DFT results

CdAt2 (I-42d)
functional: HISS
lowest zone-centre optic mode frequency (negative when imaginary): 22.41 cm^-1

hexagonal Al3Nb4 (P6/mmm)
functional: DFT (PBEsol)
mean atomic volume: 16 Å3/atom

tetragonal Ni8Zr (I4/mmm), AFM, alternating (001) planes
functional: r2SCAN meta-GGA
unit cell dimension a: 7.598 Å
c-axis length: 3.589 Å
D_calc: 8.989 g cm⁻³
⟨dNN⟩: 2.440 Å

tetragonal YC2 (I4/mmm)
functional: r²SCAN+D3(BJ)+SOC
mean atomic volume: 14 Å3/atom
experimental value: volume 13.95 Å³/atom (diffraction)

monoclinic InSbS (C2/m)
functional: MACE-MPA-0+D3(BJ) (machine-learned potential)
bulk modulus B: 22 GPa

tetragonal CoSmGe (P4/nmm), in the SmCoSi lattice
functional: PBEsol+SOC
DOS near EF (about ±0.2 eV): 3.167 states/eV per atom
largest local magnetic moment (spin contribution): 5.445 Bohr magnetons
largest single-atom μ_orb (magnitude): 1.695 Bohr magnetons

monoclinic TaNO (C2/m), biaxial ε∥ = -0.8%, (100) plane
functional: DFT (PBEsol)
calculated band gap Eg: 2.2 eV
experimental value: unstrained TaNO (C2/m): band gap 2.03 eV (powder, optical)

tetragonal MnTiS8 (P422)
functional: DFT (PBEsol)
DOS near EF (about ±0.2 eV): 0.237 states/eV per atom

monoclinic Sc2STe2 (Cm)
functional: optB88-vdW
remark: doubtful: it includes the strain energy of another functional's geometry
formation energy: -1.4 eV per atom

monoclinic Ni2FeTe4 (C2/m), biaxial ε∥ = -1%, (100) plane
functional: PBEsol+DMFT
long-time d-shell moment in the paramagnet (maximum over sites): 0.484 Bohr magnetons
largest unscreened (instantaneous) d-shell local moment: 1.726 Bohr magnetons
quasiparticle mass enhancement: 1.390

tetragonal Pb2In (I4/mmm)
functional: r2SCAN meta-GGA
lowest zone-centre optic mode frequency (negative when imaginary): 11.74 cm^-1

monoclinic ordered In0.5Ga0.5AlO3 (Cm)
functional: r2SCAN meta-GGA
mean atomic volume: 10 Å3/atom